Simulation summary

When BaNaP3O9 [P2_12_12_1] is calculated with r2SCAN+D4, the formation energy is -2.66 eV per atom.

When In2Ba2Se5 [Pbca] is calculated with r2SCAN+rVV10, the formation energy is -1.52 eV per atom.

When AlTa4C3 MAX phase is calculated with optB86b-vdW, the formation energy is -0.64 eV per atom.

In the lab, Cu3Pt (Pm-3m) shows a formation enthalpy of -43.19 kJ/mol, or -0.1119 eV/atom (powder, direct synthesis calorimetry). When Cu3Au-type Cu3Pt is calculated with MACE-MPA-0 (a learned potential that was trained on PBE), at its own relaxed structure and not DFT's, the formation energy is -0.14 eV per atom.

When TmIn3 [Pm-3m] is calculated with rVV10, the formation energy is -0.33 eV per atom.

When MnNi [P4/mmm] is calculated with AM05, the formation energy is -0.13 eV per atom.

As measured, MoO3 (Pnma) has a formation enthalpy of -745.3 kJ/mol (298 K, Kubaschewski thermochemical tables). We ran PBE+D3 on alpha-MoO3 [Pnma] (remark: D3 may have made this false) and found that its formation energy is -1.92 eV per atom.

When 2-manganese tetraphosphide [P-1] is calculated with optB86b-vdW, the formation energy is -0.42 eV per atom.

We ran B3LYP on AgAlTe2 [I-42d] and found that its formation energy is -0.61 eV per atom.

When sillenite Bi12GeO20 is calculated with PBE, the formation energy is -1.25 eV per atom.

When LuSi [Cmcm] is calculated with r2SCAN, the formation energy is -0.85 eV per atom.

We ran PBEsol on Rb2AgVS4 [Fddd] and found that its formation energy is -0.96 eV per atom.

In the lab, SrB4O7 (Pmn21) shows a formation enthalpy of -3332.6 kJ/mol, or -2.8783 eV/atom (orthorhombic, 298 K). We ran MACE-MPA-0 (a learned potential that was trained on PBE), at its own relaxed structure and not DFT's on strontium tetraborate [Pmn2_1] and found that its formation energy is -2.56 eV per atom.

Measurements on GaSb (F-43m) find a formation enthalpy of -41.86 kJ/mol (298 K). We ran LAK on zinc-blende GaSb [F-43m] and found that its formation energy is -0.29 eV per atom.

We ran rev-vdW-DF2 on potassium lead chloride [P2_1/c] (remark: it relaxed far from the starting structure) and found that its formation energy is -1.55 eV per atom.

Experiment gives P4O10 (R3c) a formation enthalpy of -713.2 kcal/mol (hexagonal (H form), 298 K). We ran r2SCAN on hexagonal P4O10 [R3c] and found that its formation energy is -2.08 eV per atom.

Experiment gives CrSi (P213) a formation enthalpy of -53.3 kJ/mol (298 K, Knudsen effusion mass spectrometry). We ran PET-OMATPES (a learned potential that was trained on r2SCAN), at its own relaxed structure and not DFT's on B20 chromium monosilicide and found that its formation energy is -0.27 eV per atom.

We ran r2SCANh on PtTe [R-3m] and found that its formation energy is -0.42 eV per atom.

When Bi2SrO6 [P-31m] is calculated with BEEF-vdW, the formation energy is -1.39 eV per atom.

In the lab, SbTeI (C2/m) shows a formation enthalpy of -55.9 kJ/mol, or -0.193 eV per atom (at 298 K, by electromotive force measurements). We ran revPBE on antimony telluroiodide [C2/m] (remark: it relaxed far from the starting structure) and found that its formation energy is -0.25 eV per atom.

When L12 AlZr3 is calculated with r2SCAN, the formation energy is -0.31 eV per atom.

We ran PBEsol on brunogeierite (iron orthogermanate) and found that its formation energy is -1.28 eV per atom.

We ran LDA on MgAgAs-type PdErSb and found that its formation energy is -1.18 eV per atom.

We ran r2SCAN+D3 on Mo10Ag6O33 [P-1] and found that its formation energy is -1.73 eV per atom.